SrGa3Al4 (#123) by HSE => energy of formation -0.22 eV/atom
SrGeTa2O8 (C2/m), on the lattice of SrGeV2O8 by r²SCAN => mean distance to the nearest neighbour 1.888 Å, mean distance from the Ta site to its 4 nearest neighbours 1.844 Å
HfMnIrRh (#216) by HSE => volume 15.9 Å³/atom
Cr3WSb8 (P422), -3.6% biaxial strain in the (110) plane by GGA-PBEsol => net moment 0.49 μB/atom
Ni7Hg (#225) by optB88-vdW => net moment 0.38 μB/atom
Be4S3O (#215) by r²SCAN => lattice constant a 4.609 Å, density 2.513 g/cm³, mean distance to the nearest neighbour 1.883 Å
potassium metagallate (KGaO2) (#122) by SevenNet-0 (machine-learned potential) => elastic constant C44 36.18 GPa, Poisson's ratio (Hill average) 0.315, longitudinal speed of sound in a polycrystal 5.058 km/s, transverse speed of sound in a polycrystal 2.629 km/s, elastic Debye temperature 349.1 K
Ga4PSb3 (#8), -2.4% equibiaxial strain in (001) by LDA => calculated band gap 0.00 eV
SnZn4Se5 (#44), +0.5% equibiaxial strain in (001) by HSE => calculated smallest direct gap 1.731 eV
CoAlSi (#11), at 9 GPa by GGA-PBEsol => lowest optical phonon at the zone centre (negative if imaginary) 183.8 cm⁻¹
zincblende magnesium sulphide by LDA => energy relative to the P42/mnm structure -24.26 meV/atom
NaCaInF6 (#143) by vdW-DF-cx => mean electron mass 0.60 m_e
Al5P2As3 (#119), +2% biaxial strain in (110), no Poisson relaxation by PBE0 => calculated smallest direct gap 2.928 eV
MgMnO2 (#123) by PET-OMat-S (machine-learned potential) (remark: not the ground state) => elastic Debye temperature 635.2 K
rock-salt zirconium mononitride (#225), uniaxial strain ∥ [111]: +1.5% by r²SCAN => volume 12.1 Å³/atom; vs expt.: unstrained ZrN (Fm-3m): volume = 11.99 Å³/atom (diffraction)
In3GaP2Sb2 (#5) by evGW@r2SCAN => calculated band gap 0.95 eV
Cd2Cu4S3Se3 (P3m1) by HSE => calculated band gap 0.00 eV
Pb7S2Se2Te3 (#166) by GGA-PBEsol => hole mass (harmonic mean over directions) 0.113 m_e, shear modulus (Hill average) 29.04 GPa, Young's modulus (Hill average) 73.25 GPa, elastic constant C11 88.41 GPa, elastic constant C12 26.25 GPa
CsRb2Bi3Te2SSe3 (#8) by r²SCAN => volume 34.7 Å³/atom
Sr6SnO8 (#225) by MACE-MPA-0 (machine-learned potential) => lowest optical phonon at the zone centre (negative if imaginary) 69.40 cm⁻¹
HfTiTe4 (#119) by TPSS (remark: doubtful: it includes the strain energy of another functional's geometry) => energy of formation -0.56 eV/atom
lead(II) selenide (PbSe) (#11), at 1.5 GPa by r²SCAN => volume 31.4 Å³/atom; vs expt.: PbSe (Fm-3m) at ambient pressure: volume = 28.71 Å³/atom (diffraction)
CrB-type yttrium monosilicide, uniaxial strain ∥ [100]: +0.8% by PET-OMat-S (machine-learned potential) => lowest optical phonon at the zone centre (negative if imaginary) 142.0 cm⁻¹
KLu2NbO6 (C2/m) by BEEF-vdW => calculated band gap 3.47 eV